First-principles data

According to PBE+U, Gd2Zr3Ir3 in No. 193 has a V/N of 21.2 Å^3/atom.
At the PBEsol level, delafossite AgInO2 (-0.5% equibiaxial strain in (0001)) shows a strain along the (0001) plane normal of 0.286 %.
At the PBEsol level, Mo2CrN3 in Cmc21 (+2.4% biaxial strain in the (001) plane) shows a maximum distance from Mo to its first-shell neighbors of 2.185 Å and a strain along the (001) plane normal of -1.605 %.
At the MACE-MPA-0 (machine-learned potential) level, MgZnO2 in Pmn21 shows a G_VRH of 43.86 GPa and a Hill Young's modulus E_H of 117.8 GPa.
According to HSE06@PBE, In2Ga2AlAs5 in Cm (+1.5% uniaxial strain along [001], other dimensions held) has a computed band gap E_g of 0.75 eV.
According to r2SCAN+D3(BJ), TeSe3 in P4/mmm (remark: doubtful) has a density of states within about 0.2 eV of the Fermi energy of 0.491 states/eV per atom.
At the PET-OMat-S (machine-learned potential) level, YSc2N3 in No. 12 (+1.5% [010] uniaxial strain) shows a V/N of 12.7 Å^3/atom.
According to PBEsol, TiBiSc2O6 in No. 146 (fixed TiBiFe2O6 cell) has a magnetic moment of 0.09 μ_B/atom.
At the PBE level, Fe4Pd in No. 139 (fixed Fe4Ni cell) shows an average nearest-neighbor distance of 2.456 Å and an average nearest-neighbor distance at the 12-coordinate Pd site of 2.576 Å.
Experimentally, KF (Fm-3m) has a highest zone-centre phonon of 185.8 cm⁻¹. According to PBE, rock-salt KF (remark: without LO-TO splitting) has a highest phonon wavenumber at q = 0 (without LO–TO splitting) of 166 cm^-1.
At the BLYP level, L10 PdPt shows a C13 of 144.2 GPa, a C33 of 187.2 GPa, a C44 of 44.28 GPa, a VRH Poisson's ratio of 0.399, a longitudinal sound velocity v_l (polycrystalline) of 3.697 km/s and an isotropic aggregate V_S of 1.514 km/s.
According to PBE+D3(BJ), Hf2TiSe6 in P-3m1 (+1.6% biaxial strain in the (11-20) plane) has a lattice parameter a of 3.685 Å, a unit-cell parameter c of 18.24 Å, a density ρ of 6.873 g/cm³, an average nearest-neighbor distance of 2.630 Å, a shortest Se nearest-neighbour distance of 2.580 Å and a maximum distance from Se to its first-shell neighbors of 2.668 Å.
According to Stillinger-Weber (force field), ordered Cd0.25Zn0.75S0.5Se0.5 in No. 160 has a bulk modulus K of 73 GPa.
According to HSEsol, a two-dimensional structure of ordered In0.5Ga0.5S (fixed InGaSe2 cell) has an E_vac − E_CBM of 4.82 eV.
Measurements on MoSe1.5Te0.5 (alloy, P63/mmc) find an optical gap of 1.42 eV (1 layer, photoluminescence peak). At the GW (G0W0 from PBE) level, ordered MoSe1.5Te0.5 in No. 156 (-0.5% equibiaxial strain in (0001)) shows a computed E_g^dir of 1.533 eV.
Experiment gives unstrained SiO2 (quartz (low, below 573 C), P3121) a = 4.913, c = 5.404 Å. Experiment gives unstrained SiO2 (β-quartz (low-temperature form, trigonal), P3121) a density of 2.65 g/cm³ (293 K). At the PBE level, alpha-quartz SiO2 in No. 154 (-1.5% equibiaxial strain in (0001)) shows a lattice parameter a of 4.954 Å, a unit-cell parameter c of 5.533 Å, a density ρ of 2.545 g/cm³, an average nearest-neighbor distance of 1.625 Å, a shortest O nearest-neighbour distance of 1.625 Å and a maximum distance from O to its first-shell neighbors of 1.629 Å.